Formula  Symmetry  Case  Method  Remark  Result  expt.
MgSn3O4  Amm2, No. 38  2D sheet, 1-layer slab  PBE+D3(BJ)  -  energy of cleavage 0.46 J/m2  -
IrMn3  P63/mmc, No. 194  (0001) face, 4.0 Å thick  PET-MAD-S 1.6 (machine-learned potential)  -  surface energy σ 2.77 J/m2  -
C40 NbSi2  P6422, No. 181  (0001) face, 11.0 Å thick  DFT (LDA)  -  vacuum work function 4.30 eV  NbSi2 (P6222): work function = 4.2 eV
ordered Ga0.5Al0.5As  R3m, No. 160  As_Ga⁰ (site 2 of 2), 32-atom host supercell  DFT-r2SCAN  -  mean outward relaxation of the nearest neighbours around the defect 0.127 Å; displacement d_max of the most displaced host atom 0.177 Å  -
Ta2O5  Cmmm  (010) surface, 19.7 Å film  vdW-DF-cx  -  computed direct gap Eg,dir 1.817 eV  bulk Ta2O5 (Amm2): band gap = 4.0 eV (powder, diffuse reflectance)
Si6Ge3CSn2  P1  -  RPBE  -  computed gap between the highest occupied and lowest unoccupied levels 0.000 eV  -
HfO2  Pca21, No. 29  -  HSE06@PBE  -  computed bandgap energy 6.24 eV  HfO2 (monoclinic, P21/c): band gap = 5.7 eV
GaAlInScO6  R3, No. 146  -  DFT-HSE06  doubtful: it includes the strain energy of another functional's geometry  E_mix (ref. ScInGa2O6 and ScInAl2O6, both R3) 0.114 meV atom⁻¹  -
TiHgN2  P3m1, No. 156  (11-20) face, 3.4 Å thick  DFT-HSE06  -  ionization potential (IP) 5.08 eV  -
CaCO  I4mm, No. 107  (100) face, 3.6 Å thick  DFT-PBEsol  -  density of states within about 0.2 eV of the Fermi energy 0.316 states/eV per atom  -
AlCl3  -  Cd_Al in a sheet, 1 out of 8  DFT-PBE  -  vacuum work function 7.73 eV  -
VSnSe4  P2/m  sheet, 1 layer  PBE+D3(BJ)  -  mean nearest-neighbour (NN) spacing 2.546 Å; vertical distance between the top and bottom atoms 3.158 Å; cell parameter a 3.500 Å; b 6.584 Å  -
cubic PbCsCl3  -  -  PBE+D3(BJ)  -  computed bandgap energy 2.05 eV  -
ordered HfS0.5Se1.5  Pm, No. 6  2D sheet, 1-layer slab  LDA (VWN)  -  computed bandgap energy 0.53 eV  bulk HfS0.5Se1.5 (alloy, P-3m1): band gap = 1.35 eV (300 K, optical absorption edge)
B2NP  Cm, No. 8  -  DFT-r2SCAN  -  computed largest energy gap near the Fermi level 1.038 eV; computed gap between the highest occupied and lowest unoccupied levels 1.038 eV  -
AlLi  R-3m, No. 166  V_Li⁰, 32-atom supercell at +2% equibiaxial strain parallel to (111), Li-rich growth conditions  SevenNet-l3i5 (machine-learned potential)  -  energy of formation 0.54 eV  -
monoclinic Ga2O3  -  N_O (site 3 of 3), 8.33% N doping  DFT-PBEsol  -  net spin magnetisation per cell 1 μ_B; largest local spin magnetic moment μ_spin 0.559 μ_B  -
L10 FeNi  -  (110) face, 10.5 Å thick  DFT-PBEsol  doubtful  spin polarization near the Fermi level -60.18 %  -
Ge3SnSi2N8  Pm, No. 6  -  PET-MAD-S 1.6 (machine-learned potential)  -  B0 187 GPa  -
ε-FeSi  P213  -  rev-vdW-DF2  doubtful: it includes the strain energy of another functional's geometry  formation enthalpy -0.53 eV atom⁻¹  formation enthalpy = -19.2 kcal/mol (FeSi type)
Al3In2PAs4  Imm2, No. 44  (010) face, 6.2 Å thick  DFT-PBEsol  doubtful: the gap is so narrow that the bands may be crossed or inverted  computed bandgap energy 0.05 eV  -
ZnO  R3m, No. 160  Li_i⁰, 32-atom supercell at +1% equibiaxial strain parallel to (111), O-rich growth conditions  DFT-PBE  -  energy of formation -0.55 eV  -
Bi2Li9Sb  Immm, No. 71  -  DFT-PBEsol  -  directional harmonic mean hole mass ⟨1/mh*⟩⁻¹ 0.232 m_0; G_Hill 24.45 GPa; VRH-averaged elastic modulus E 58.17 GPa; highest Gamma-point phonon wavenumber of the calculated cell 389.6 1/cm; E_mix (ref. Li3Bi and Li3Sb, both Fm-3m) 1.154 meV atom⁻¹; polycrystalline Poisson's ratio ν (Hill average) 0.190  -
AgLi4Cl3Br2  Immm, No. 71  -  PBE0  -  computed bandgap energy 5.20 eV  -